Ti3Sb (Pm-3n): theory against experiment

### Volume
| source | value | notes |
|---|---|---|
| AM05 | 17.08 Å³/atom | calculated |
| RPBE | 18.42 Å³/atom | calculated |
| r2SCAN+D3(BJ) | 17.2 Å³/atom | calculated |
| LAK | 18.19 Å³/atom | calculated |
| HSE06 | 17.42 Å³/atom | calculated |
| OFR2 | 17.33 Å³/atom | calculated |
| LDA | 16.55 Å³/atom | calculated |
| rev-vdW-DF2 | 17.37 Å³/atom | calculated |
| PBEsol | 17.09 Å³/atom | calculated |
| CHGNet 0.3.0 (machine-learned potential) | 17.85 Å³/atom | calculated |
| PBE | 17.77 Å³/atom | calculated |
| SevenNet-l3i5 (machine-learned potential) | 17.77 Å³/atom | calculated |
| r2SCAN | 17.85 Å³/atom | calculated |
| PET-OMAD-S (machine-learned potential) | 17.09 Å³/atom | calculated |
| expt. | 17.76 Å³/atom | diffraction |

### Superconducting temperature
| source | value | notes |
|---|---|---|
| isotropic Eliashberg theory in PBEsol | 19.9 K | calculated |
| anisotropic Eliashberg theory in PBEsol | 19.5 K | calculated |
| expt. | 5.8 K | - |
| expt. | 6.7 K | from the magnetic susceptibility, on a polycrystal |

### Electron-phonon coupling
| source | value | notes |
|---|---|---|
| linear response in PBEsol | 1.52 | calculated |
| expt. | 0.74 | polycrystal, by McMillan's formula, inverted McMillan formula from Tc and the Debye temperature |

### Lattice constant a
| source | value | notes |
|---|---|---|
| r2SCAN | 5.207 Å | calculated |
| PBEsol | 5.151 Å | calculated |
| PBE | 5.22 Å | calculated |
| expt. | 5.213 Å | single crystal, 300 K, single-crystal X-ray diffraction |
| expt. | 5.223 Å | A15 |
| expt. | 5.217 Å | A15 |

### Band gap
| source | value | notes |
|---|---|---|
| r2SCAN | 0.00 eV | calculated |
| AM05 | 0.00 eV | calculated |
| PW91 | 0.00 eV | calculated |
| HSE06 | 0.00 eV | calculated |
| PBEsol | 0.00 eV | calculated |
| revTPSS | 0.00 eV | calculated |
| PBEsol+DMFT | 0.00 eV | calculated |
| LDA | 0.00 eV | calculated |
| rev-vdW-DF2 | 0.00 eV | calculated |
| WC | 0.00 eV | calculated |
| PBE | 0.00 eV | calculated |
| r2SCAN+D3(BJ) | 0.00 eV | calculated |
| PBEsol+SOC | 0.00 eV | calculated |
| r2SCAN+SOC | 0.00 eV | calculated |
| expt. | 0 eV | A15, a metal, no gap |

### Debye temperature
| source | value | notes |
|---|---|---|
| PET-OMAD-S (machine-learned potential) | 306.4 K | calculated |
| r2SCAN | 409 K | calculated |
| PBEsol | 273.2 K | calculated |
| expt. | 251 K | polycrystal, calorimetric, T³ term of the low-temperature heat capacity |